When Zr substituting for W in TaWGeSi3 [P4mm] (1 in 4) is calculated with r2SCAN, the a is 3.290 Å, the unit-cell edge length c is 8.159 Å, the average bond length at the dopant site (10 nearest neighbors) is 2.745 Å and the change in average atomic volume is 2.589 %.
We ran r2SCAN on LaPdAl2Ge [C2] and found that its a is 5.973 Å, its cell parameter along the b axis is 11.03 Å, its unit-cell edge length c is 4.113 Å, its density ρ is 6.284 g cm⁻³, its average nearest-neighbour interatomic distance is 2.672 Å and its mean separation ⟨d⟩ between aluminum and its 4 closest neighbors is 2.562 Å.
Experiment gives FeP4 (C2221) a = 5.005, b = 10.213, c = 5.53 Å (diffraction, on the paper's own axes) and a density of 4.22 g/cm³ (orthorhombic high-pressure (p), 298 K, X-ray density). We ran r2SCAN on high-pressure orthorhombic FeP$_4$ and found that its a is 4.989 Å, its cell parameter along the b axis is 10.21 Å, its unit-cell edge length c is 5.530 Å, its density ρ is 4.241 g cm⁻³, its average nearest-neighbour interatomic distance is 2.178 Å and its smallest interatomic separation is 2.157 Å.
When Hf3Zr3TiN8 [R-3m] is calculated with r2SCAN, the a is 6.339 Å and the unit-cell edge length c is 15.62 Å.
We ran r2SCAN on an As$_{P}$ center (4-fold site) in BaCu$_2$P$_2$ [Cmme, no. 67] (1 of 12 replaced) and found that its a is 6.083 Å, its cell parameter along the b axis is 6.090 Å, its unit-cell edge length c is 9.913 Å, its average bond length at the dopant site (4 nearest neighbors) is 2.496 Å and its change in average atomic volume is 0.590 %.
When a Mo$_{V}$ center in Ti$_3$VN$_4$ [Cmmm, no. 65] (1 of 4 replaced) is calculated with r2SCAN, the a is 5.946 Å, the cell parameter along the b axis is 8.435 Å, the unit-cell edge length c is 2.981 Å, the average bond length at the dopant site (6 nearest neighbors) is 2.161 Å and the change in average atomic volume is 0.953 %.
We ran r2SCAN on Cr substituting for Ga in chalcopyrite CuGaTe2 [I-42d] (1 in 10) and found that its a is 6.025 Å, its unit-cell edge length c is 12.05 Å, its average bond length at the dopant site (4 nearest neighbors) is 2.666 Å and its change in average atomic volume is 0.082 %.
When a Ta$_{Ge}$ center in Bi$_2$Ge$_3$O$_9$ [P6$_3$/m, no. 176] (1 of 6 replaced) is calculated with r²SCAN+D3(BJ), the a is 7.091 Å, the unit-cell edge length c is 9.943 Å, the average bond length at the dopant site (4 nearest neighbors) is 1.849 Å and the change in average atomic volume is 4.383 %.
We ran r2SCAN on ordered Sn$_{0.25}$Si$_{0.25}$Ge$_{0.5}$ [Pm, no. 6] and found that its a is 6.769 Å, its cell parameter along the b axis is 4.108 Å and its unit-cell edge length c is 7.147 Å.
We ran r2SCAN on a N$_{O}$ center in BaZnOS [P3m1, no. 156] (1 of 9 replaced) and found that its a is 4.024 Å, its unit-cell edge length c is 6.139 Å, its average distance from the dopant site to its nearest neighbor is 1.898 Å and its change in average atomic volume is 0.372 %.
We ran PBEsol on SnSi4Ge4C [P1] (remark: doubtful: the k-mesh, or the interpolation on it, may be too coarse) and found that its a is 3.786 Å and its cell parameter along the b axis is 5.411 Å.
We ran HSE06 on a Se$_{O}$ center (site 2 of 8) in SiO$_2$ [C2/m, no. 12] (1 of 24 replaced) and found that its a is 10.77 Å, its cell parameter along the b axis is 14.95 Å, its unit-cell edge length c is 8.809 Å, its average bond length at the dopant site (2 nearest neighbors) is 2.242 Å and its change in average atomic volume is 1.576 %.
When vanadium incorporated on the molybdenum sublattice in SrMoO$_4$ [P2$_1$/c, no. 14] (1 of 4 replaced) is calculated with HSE06, the a is 7.135 Å, the cell parameter along the b axis is 7.517 Å, the unit-cell edge length c is 8.776 Å, the average bond length at the dopant site (4 nearest neighbors) is 1.712 Å and the change in average atomic volume is -0.861 %.
When Zn substituting for Al in Ga3AlP3As [Pmm2] (1 in 4) is calculated with r2SCAN, the a is 3.872 Å, the cell parameter along the b axis is 3.896 Å, the unit-cell edge length c is 11.06 Å, the average bond length at the dopant site (4 nearest neighbors) is 2.391 Å and the change in average atomic volume is -0.249 %.
We ran PBEsol on a Sn$_{In}$ center (4-fold site) in MgMnIn$_4$S$_8$ [R3m, no. 160] (1 of 8 replaced) (remark: not the ground state) and found that its a is 7.680 Å, its unit-cell edge length c is 18.08 Å, its average bond length at the dopant site (4 nearest neighbors) is 2.606 Å and its change in average atomic volume is 0.257 %.
We ran r2SCAN on Sn substituting for Sb in MgPd2Sb [Fm-3m] (1 in 8) and found that its a is 6.484 Å, its average bond length at the dopant site (8 nearest neighbors) is 2.787 Å and its change in average atomic volume is -0.239 %.
We ran r2SCAN on a Fe$_{Ni}$ center in HfRuNiZn [Pmmm, no. 47] (1 of 8 replaced) and found that its a is 3.388 Å, its cell parameter along the b axis is 4.082 Å, its unit-cell edge length c is 4.144 Å, its average bond length at the dopant site (12 nearest neighbors) is 2.756 Å and its change in average atomic volume is 0.391 %.
Measurements on Cu2FeSnS4 (I-42m) find a = 5.453, c = 10.747 Å (stannite) and a density of 4.47 g/cm³ (stannite, from X-ray cell). We ran PBEsol on Cu$_2$FeSnS$_4$ [I$\bar{4}$2m, no. 121] (remark: not the ground state) and found that its a is 5.383 Å, its unit-cell edge length c is 10.49 Å, its density ρ is 4.696 g cm⁻³, its average nearest-neighbour interatomic distance is 2.279 Å and its smallest interatomic separation is 2.241 Å.
We ran r²SCAN+rVV10 on Mo$_3$VSeTe$_7$ [P3m1, no. 156] and found that its a is 3.529 Å and its unit-cell edge length c is 28.03 Å.
We ran r2SCAN on Sc$_4$Ru$_2$ZnGa [R$\bar{3}$m, no. 166] and found that its a is 4.606 Å, its unit-cell edge length c is 22.58 Å, its density ρ is 6.208 g cm⁻³, its average nearest-neighbour interatomic distance is 2.809 Å and its smallest interatomic separation is 2.798 Å.
When Hg substituting for Zn in Sc3Cu2Zn [P4/mmm] (1 in 4) is calculated with r2SCAN, the a is 3.274 Å, the unit-cell edge length c is 9.964 Å, the average bond length at the dopant site (8 nearest neighbors) is 2.948 Å and the change in average atomic volume is 1.415 %.
We ran HSE06 on a Cd$_{In}$ center (site 2 of 2) in KYIn$_2$Cl$_6$ [R3, no. 146] (1 of 6 replaced) and found that its a is 7.709 Å, its unit-cell edge length c is 19.75 Å, its average bond length at the dopant site (6 nearest neighbors) is 3.095 Å and its change in average atomic volume is -1.187 %.
We ran r2SCAN on an Al$_{Cu}$ center in stannite Cu$_2$HgSnS$_4$ (10% Al doping) and found that its a is 5.611 Å, its unit-cell edge length c is 11.07 Å, its average bond length at the dopant site (4 nearest neighbors) is 2.288 Å and its change in average atomic volume is 2.137 %.
When Cu2SnS2Se [Cmc21] is calculated with r2SCAN, the a is 11.64 Å, the cell parameter along the b axis is 6.728 Å, the unit-cell edge length c is 6.450 Å, the density ρ is 5.115 g cm⁻³, the average nearest-neighbour interatomic distance is 2.341 Å and the smallest interatomic separation is 2.287 Å.